* Tl4S5Te (I4/m): DFT (PBEsol) D(E) averaged from about 0.2 eV below to about 0.2 eV above E_F 0.516 states/eV per atom
* rhombohedral LaNiO3: DFT (r2SCAN) D(E) averaged from about 0.2 eV below to about 0.2 eV above E_F 0.297 states/eV per atom
* La2Rh3Ag (R-3m): DFT (PBEsol) D(E) averaged from about 0.2 eV below to about 0.2 eV above E_F 0.627 states/eV per atom, Hill shear modulus 37.53 GPa, Young's modulus (Voigt–Reuss–Hill average) 103.0 GPa, C11 198.7 GPa, C12 99.90 GPa, C13 102.5 GPa
* PbSi4C4Sn (Cm): rMS-RPBEl D(E) averaged from about 0.2 eV below to about 0.2 eV above E_F 0.148 states/eV per atom
* tetragonal Mo2B, ε = +1% along [001], all other strain components zero: DFT (r2SCAN) D(E) averaged from about 0.2 eV below to about 0.2 eV above E_F 0.642 states/eV per atom, total energy per atom referenced to zero strain 1.819 meV atom⁻¹, tension-positive uniaxial stress 4.723 GPa
* Ge3SSe3Te2 (P3m1), biaxial ε_∥ = -2.4%, (0001) plane: r2SCAN+D3(BJ) D(E) averaged from about 0.2 eV below to about 0.2 eV above E_F 0.486 states/eV per atom, mean in-plane stress (negative in compression) -3.035 GPa
* Nb2MoIr (Fm-3m): DFT (r2SCAN) D(E) averaged from about 0.2 eV below to about 0.2 eV above E_F 0.786 states/eV per atom, avg. Fermi velocity v_F 4.169 10⁵ m/s, Hill shear modulus 100.6 GPa, Young's modulus (Voigt–Reuss–Hill average) 266.2 GPa, C11 390.5 GPa, C12 180.3 GPa
* PdAgZnIn (F-43m): DFT (r2SCAN) D(E) averaged from about 0.2 eV below to about 0.2 eV above E_F 0.267 states/eV per atom, avg. Fermi velocity v_F 13.12 10⁵ m/s, Hill shear modulus 20.85 GPa, Young's modulus (Voigt–Reuss–Hill average) 59.10 GPa, C11 126.5 GPa, C12 115.6 GPa
* CoPtNi2Si4 (I4mm), +2.4% biaxial strain in (001), no Poisson relaxation: DFT (r2SCAN) D(E) averaged from about 0.2 eV below to about 0.2 eV above E_F 0.328 states/eV per atom, total energy per atom referenced to zero strain 17.46 meV atom⁻¹, mean in-plane stress (negative in compression) 9.034 GPa
* MgSnSe2 (P-6m2), same cell size and shape as MgZnSe2: WC D(E) averaged from about 0.2 eV below to about 0.2 eV above E_F 0.078 states/eV per atom
* CdPbP2 (P-4m2): rSCAN D(E) averaged from about 0.2 eV below to about 0.2 eV above E_F 0.071 states/eV per atom
* LiIrF6 (R-3m): DFT (LDA) D(E) averaged from about 0.2 eV below to about 0.2 eV above E_F 0.764 states/eV per atom, spin polarisation in the vicinity of the Fermi level -99.59 %, maximum site-projected spin moment 0.844 μ_B
* Co4Ni3Ag (P-4m2): r2SCAN-L D(E) averaged from about 0.2 eV below to about 0.2 eV above E_F 1.038 states/eV per atom, spin polarisation in the vicinity of the Fermi level -71.28 %, maximum site-projected spin moment 1.773 μ_B
* TiSe2 (R-3m), +0.8% biaxial strain in the (0001) plane: DFT (LDA) (remark: doubtful: the average over energy may be far from the value at the Fermi level itself, and can even change the other way) D(E) averaged from about 0.2 eV below to about 0.2 eV above E_F 0.307 states/eV per atom
* CoNiCu (P3m1): rMS-RPBEl D(E) averaged from about 0.2 eV below to about 0.2 eV above E_F 0.885 states/eV per atom, avg. Fermi velocity v_F 3.469 10⁵ m/s, spin polarisation in the vicinity of the Fermi level -64.44 %, maximum site-projected spin moment 1.865 μ_B
* Rb2NaNiF6 (Fm-3m): TASK D(E) averaged from about 0.2 eV below to about 0.2 eV above E_F 0.510 states/eV per atom, spin polarisation in the vicinity of the Fermi level 100 %, maximum site-projected spin moment 0.944 μ_B
* Cu3AsS4 (P-43m): DFT (PBEsol) D(E) averaged from about 0.2 eV below to about 0.2 eV above E_F 0.312 states/eV per atom
* TiNb4 (I4/m): SCAN D(E) averaged from about 0.2 eV below to about 0.2 eV above E_F 1.507 states/eV per atom
* LuNiGa5 (P4/mmm), biaxial ε_∥ = +3%, (001) plane: DFT (PBEsol) D(E) averaged from about 0.2 eV below to about 0.2 eV above E_F 0.373 states/eV per atom, total energy per atom referenced to zero strain 15.12 meV atom⁻¹, mean in-plane stress (negative in compression) 4.692 GPa
* NbZn2Sn (P4/mmm): DFT (PBEsol) D(E) averaged from about 0.2 eV below to about 0.2 eV above E_F 0.617 states/eV per atom, avg. Fermi velocity v_F 4.798 10⁵ m/s, Hill shear modulus 48.11 GPa, Young's modulus (Voigt–Reuss–Hill average) 128.0 GPa, C11 165.9 GPa, C12 133.5 GPa
* Mg2NiGaO6 (R3): DFT (PBEsol) (remark: doubtful: the average over energy may be far from the value at the Fermi level itself, and can even change the other way) D(E) averaged from about 0.2 eV below to about 0.2 eV above E_F 0.577 states/eV per atom, spin polarisation in the vicinity of the Fermi level -69.67 %
* In2Ga2Bi2AsSb (C2): DFT (r2SCAN) D(E) averaged from about 0.2 eV below to about 0.2 eV above E_F 0.033 states/eV per atom
* L10 NiPt (P4/mmm), sheared by +1.5% between the [001] and [100] axes: r2SCAN+SOC D(E) averaged from about 0.2 eV below to about 0.2 eV above E_F 1.032 states/eV per atom, maximum site-projected spin moment 0.888 μ_B, maximum absolute local orbital moment 0.096 μ_B [lab value: unstrained Ni0.5Pt0.5 (alloy, Fm-3m): ordered moment = 0.28 μB (for Ni, magnetic diffuse neutron scattering)]
* Co4PtNi (P-6m2): hybrid DFT (HSE06) D(E) averaged from about 0.2 eV below to about 0.2 eV above E_F 0.325 states/eV per atom, spin polarisation in the vicinity of the Fermi level -21.25 %, maximum site-projected spin moment 2.313 μ_B
* Au3TaTe4 (P-42m), biaxial ε_∥ = -1%, (001) plane: r2SCAN-L D(E) averaged from about 0.2 eV below to about 0.2 eV above E_F 0.083 states/eV per atom
* Ti2MoNi (Fm-3m): BEEF-vdW D(E) averaged from about 0.2 eV below to about 0.2 eV above E_F 0.560 states/eV per atom, avg. Fermi velocity v_F 3.203 10⁵ m/s
* NbSn2S3Se3 (R3), at 2 GPa: DFT (LDA) (remark: doubtful: the average over energy may be far from the value at the Fermi level itself, and can even change the other way) D(E) averaged from about 0.2 eV below to about 0.2 eV above E_F 0.237 states/eV per atom
* YWO4 (Cmmm), +3% biaxial strain in (010), no Poisson relaxation: DFT (PBEsol) D(E) averaged from about 0.2 eV below to about 0.2 eV above E_F 0.409 states/eV per atom, total energy per atom referenced to zero strain 36.13 meV atom⁻¹, mean in-plane stress (negative in compression) 14.59 GPa
* Ti2WGa2 (P4/mbm): DFT (r2SCAN) D(E) averaged from about 0.2 eV below to about 0.2 eV above E_F 0.562 states/eV per atom
* AuPd2In2 (I4mm): hybrid DFT (HSE06) D(E) averaged from about 0.2 eV below to about 0.2 eV above E_F 0.326 states/eV per atom
* CoPt (R-3m), P = 10 GPa: LAK D(E) averaged from about 0.2 eV below to about 0.2 eV above E_F 0.711 states/eV per atom, avg. Fermi velocity v_F 4.779 10⁵ m/s, spin polarisation in the vicinity of the Fermi level -61.83 %, maximum site-projected spin moment 2.064 μ_B [lab value: CoPt (P4/mmm): ordered moment = 1.7 μB (for Co, on a powder)]
* RhCo2Ir2Al5 (P4/mmm): DFT (PBEsol) D(E) averaged from about 0.2 eV below to about 0.2 eV above E_F 0.256 states/eV per atom, spin polarisation in the vicinity of the Fermi level 9.81 %, Hill shear modulus 125.6 GPa, Young's modulus (Voigt–Reuss–Hill average) 315.9 GPa, C11 359.7 GPa, C12 144.8 GPa